Simulation summary

## HfZrTiS6 [#156], +1.5% uniaxial strain along [11-20]
PET-OMat-S+D3(BJ) (machine-learned potential) results
lowest optical phonon frequency at Γ (imaginary shown as negative): -33.36 cm⁻¹

## Ba2NiN2 [Fmmm]
LDA results
largest local spin magnetic moment μ_spin: 0.853 μB

## InGa4Al2Sb7 [#160]
PET-OMat-S (machine-learned potential) results
V/N: 31.0 Å³ per atom

## Eu2Ag2Al [#71]
HSE06 results
heat of formation: -0.29 eV/atom

## Zr2Sn [#140]
optB86b-vdW results
V/N: 22.6 Å³ per atom

## NaIn3P2S2 [#115]
DD-r2SCANH results
calculated energy gap: 2.18 eV

## In6N2P2SbAs [P1]
HSE06 results
near-Fermi-level density of states (DOS, window half-width ≈ 0.4 eV): 0.036 states/eV per atom

## In2GaP3 [#119], at 2 GPa
r2SCAN results
lattice constant a: 4.024 Å
unit-cell edge length c: 17.20 Å
ρ_calc: 4.678 g/cc
average nearest-neighbor distance: 2.448 Å
shortest bond length from P to its first coordination sphere: 2.383 Å
maximum first-shell P–neighbour separation r_max: 2.520 Å

## Cs2RbK3At6 [Cm]
PET-MAD-S 1.6 (machine-learned potential) results
G_Hill: 2.78 GPa
E_Hill: 7.50 GPa
largest normal-mode wavenumber at the simulation cell's Brillouin-zone center: 109.6 cm⁻¹
ΔH_mix relative to CsK2At3 (P-3m1) and CsRb2At3 (P-3m1): 1.063 meV/atom
Poisson's ratio (Voigt–Reuss–Hill average): 0.347
polycrystalline longitudinal elastic wave velocity v_l: 1.661 km s⁻¹

## In3AlSb2As2 [#5]
r2SCAN results
V/N: 30.1 Å³ per atom

## K2AuBr2Cl2 [#65]
vdW-DF3-opt1 results
near-Fermi-level density of states (DOS, window half-width ≈ 0.2 eV): 0.413 states/eV per atom

## CaSr2Br6 [R-3m]
LDA results
hole effective mass m_h* harmonically averaged over directions: 0.813 mₑ

## AgInSe2 [#166], -0.75% uniaxial strain along [1-100]
r2SCAN+rVV10 results
V/N: 22.1 Å³ per atom
lab value: unstrained AgInSe2 (I-42d): volume = 27.27 Å³/atom (diffraction)

## Fr2Na3I3Cl2 [#8]
r2SCAN results
calculated energy gap: 4.03 eV

## RbBrF2 [#194], -1% biaxial strain in the (0001) plane
AM05 results
calculated E_g (direct): 2.591 eV

## In2Al2PSb3 [#115]
HSE06 results
elastic tensor component C13: 41.23 GPa
elastic tensor component C33: 84.13 GPa
elastic tensor component C44: 38.86 GPa
Poisson's ratio (Voigt–Reuss–Hill average): 0.267
hardness (Vickers, empirical estimate): 4.627 GPa
polycrystalline longitudinal elastic wave velocity v_l: 4.503 km s⁻¹

## Mg4Sc4ZnCu [#65]
PET-MAD-S 1.6 (machine-learned potential) results
bulk modulus B: 51 GPa

## HgCd4STe4 [#160], +1.6% biaxial strain in the (0001) plane
r2SCAN results
calculated energy gap: 0.36 eV

## Zr3Ti3Ge2P [#189]
BEEF-vdW results
V/N: 17.6 Å³ per atom

## SrCu2SiS4 [#121]
r2SCAN+D3(BJ)-ATM results
remark: without LO-TO splitting
maximum zone-center phonon frequency (no LO-TO splitting): 527 cm⁻¹

## HfTiAg2 [#99]
PET-MAD-S 1.6 (machine-learned potential) results
heat of formation: -0.07 eV/atom

## Au2InAlS2Se2 [#5]
r2SCAN results
remark: doubtful: two programs disagree under PBEsol
calculated energy gap: 1.85 eV

## NbMoS3Se [P3m1]
LDA (VWN) results
near-Fermi-level density of states (DOS, window half-width ≈ 0.2 eV): 0.512 states/eV per atom

## Sc2CF2 [#164]
r2SCAN results
heat of formation: -2.74 eV/atom

## CaMn2O8 [P-3m1]
DD-RSH-CAM results
calculated E_g (direct): 4.716 eV

## ScB4N5 [#119]
r2SCAN results
remark: without LO-TO splitting
maximum zone-center phonon frequency (no LO-TO splitting): 1141 cm⁻¹

## RbC [#71]
HSE06 results
calculated E_g (direct): 4.471 eV

## Ti3GaAl2 [Cmmm]
r2SCAN results
ρ_calc: 4.673 g/cc
average nearest-neighbor distance: 2.799 Å
lattice constant a: 3.962 Å
b: 11.90 Å
unit-cell edge length c: 4.027 Å
Ga-site bond length averaged over the 12 nearest neighbours: 2.819 Å

## RhPSe [#198]
PET-OMat-S (machine-learned potential) results
heat of formation: -0.66 eV/atom

## NaSrCdBi [#216]
r2SCAN results
remark: without LO-TO splitting
maximum zone-center phonon frequency (no LO-TO splitting): 131 cm⁻¹

## Ca4Zn [I4/m], on the lattice of Sr4Zn
r2SCAN results
average nearest-neighbor distance: 3.385 Å
Ca-site bond length averaged over the 2 nearest neighbours: 3.385 Å

## VZn3 [#221]
TM results
near-Fermi-level density of states (DOS, window half-width ≈ 0.2 eV): 0.476 states/eV per atom
mean magnitude of the group velocity on the Fermi surface: 3.752 10⁵ m/s